Simulation summary

SnSeS (P4/mbm) was studied in GGA-PBEsol, where its average volume per atom equals 23 Å³/atom. Within HLE16, the silver aluminum indium selenide AgAl3In2Se8 (P-4) is found to have a calculated Eg (direct) of 1.694 eV. intermetallic NiTaNb2W4 (C2/m) was studied in HSE, where its density of states within about 0.2 eV of the Fermi energy equals 0.593 states/eV per atom. Within r²SCAN, Sn6H16O4P2 (P-1) ((100) in-plane biaxial strain of +1.5%) is found to have an electron band mass of 0.60 mₑ. ordered Ga0.5Al0.5Te0.375Se0.125S0.5 (P3m1) ([11-20] axis strained uniaxially by -4.5%) was studied in LDA (remark: doubtful), where its harmonic mean of the directional hole effective masses equals 0.276 mₑ. CrAs2Se6 (R3) ((0001) in-plane biaxial strain of +0.8%) was studied in HSE, where its net magnetic moment μ equals 0.2 μB per atom. Within GGA-PBEsol, intermetallic VAg2 (Cmcm) (remark: doubtful) is found to have an average volume per atom of 16 Å³/atom. BaCu3O4 (Cmmm) (-1.5% uniaxial strain along [100]) was studied in GGA-PBEsol, where its average volume per atom equals 15 Å³/atom. Experimentally, unstrained BaCu3O4 (Cmmm) has a volume of 14.80 Å³/atom (diffraction). Within GGA-PBEsol, the calcium chromium oxide CaCrO2 (P4/mmm) (remark: not the ground state) is found to have an average volume per atom of 12 Å³/atom. Within LDA, the silver aluminum selenide AgAl2Se4 (P-42m) is found to have a lowest zone-center optical phonon frequency (negative if imaginary) of 61.73 cm⁻¹. Within vdW-DF2, C5H4O3 (P2_1/c) (remark: doubtful) is found to have an electron band mass of 4.32 mₑ. Within MACE-MPA-0 (machine-learned potential), intermetallic Sc2Rh4CdAl (P4/mmm) is found to have an incompressibility of 153 GPa.